First-principles data

wurtzite cadmium telluride; HSE06; unit-cell edge length a 4.637 Å; lattice parameter c 7.597 Å; mass per unit volume 5.634 g/cc; nearest-neighbor distance averaged over all atoms 2.842 Å; shortest center-to-vertex distance in the Te coordination polyhedron 2.842 Å; maximum first-shell bond length around tellurium 2.846 Å [measured: a = 4.58, c = 7.5 Å (wurtzite), density 5.9 g/cm³ (wurtzite, 300 K)]
ordered PbGe₀.₂₅Sn₀.₇₅ [Amm2]; MACE-MPA-0 (machine-learned potential); volume 37.4 Å3/atom
Ag1 Au1 Cu1 In1 [I4̄m2], keeping the PdAuAgIn lattice; AM05; D(E) averaged from about 0.2 eV below to about 0.2 eV above E_F 0.299 states/eV per atom; average v_F 12.03 10⁵ m/s
Al1 Ru3 Ta4 [P4/mmm]; PET-OMAD-S (machine-learned potential); Hill shear modulus 81.92 GPa; isotropic Young's modulus in the Voigt–Reuss–Hill (VRH) scheme 217.9 GPa; single-crystal elastic constant C11 366.4 GPa; single-crystal elastic constant C12 116.5 GPa; single-crystal elastic constant C13 171.1 GPa; single-crystal elastic constant C33 272.6 GPa
MgZn3Se4 [P-43m]; HSE06; theoretical electronic band gap 2.60 eV
wurtz-stannite Cu₂CdSiSe₄, uniaxial ε_[100] = +2%, ε_⊥ = 0; HSE06; theoretical electronic band gap 1.51 eV
rutile hafnium dioxide [P4₂/mnm], +1% equibiaxial strain in (001); r²SCAN; lowest Γ-point phonon frequency excluding acoustic modes (imaginary reported as negative) 100.0 cm-1; Tr(κ_L)/3 at 300 K 25.82 W/(m K); phonon thermal conductivity κ_ph in the plane normal to c at 300 K 21.42 W/(m K); lattice contribution to the c-axis thermal conductivity at 300 K 34.62 W/(m K); mean κ_lat of the monoisotopic crystal at T = 300 K 25.98 W/(m K) [measured: unstrained HfO2 (monoclinic, P21/c): thermal conductivity 1.14 W/(m K); unstrained HfO2 (phase not stated): thermal conductivity 1.14 W/(m K) (298 to 698 K)]
Ba1 Cu2 In1 S4 [I4̄2m]; HSE12+SOC; theoretical electronic band gap 0.00 eV
Ga6 In1 P7 [R3m], -2% equibiaxial strain in (0001); PBEsol; lowest Γ-point phonon frequency excluding acoustic modes (imaginary reported as negative) 39.18 cm-1
Ag1 Cl3 Na2 [Immm], +1% equibiaxial strain in (001); HSE06; volume 22.6 Å3/atom
Cu2 I4 Zn1 [I4̄2m]; HSE06; theoretical E_g (direct) 3.074 eV [measured: Cu2 I4 Zn1 (I-42m): band gap 3.1 eV (film, optical absorption)]
C1 Lu4 N1 O2 [I4/mmm]; MACE-MPA-0 (machine-learned potential); volume 13.6 Å3/atom